Calculated properties

crystal, space group, case, theory, remark, average volume per atom [Å3/atom], measured
Ga₂AlN₂As, P3m1, -, PET-MAD-S 1.6 (machine-learned potential), -, 14.2, -
Li2AgSn, Fm-3m, -, r2SCAN, -, 17.0, volume = 17.68 Å³/atom (diffraction)
TeSe₂, C2/m, -, rVV10, -, 28.6, -
NbSn2PtTe8, P2/m, -, r2SCAN+D3(BJ), -, 29.9, -
phi-AgIn₂, -, -4.5% biaxial strain in the (110) plane, r2SCAN, -, 21.6, unstrained AgIn2 (I4/mcm): volume = 22.17 Å³/atom (diffraction)
W₅MoN₆, P6̄2m, -, PBEsol, -, 10.0, -
FeBe₃, P4/mmm, -, rVV10, not the ground state, 8.5, -
B1 MgSe, -, -, PBEsol, -, 20.2, -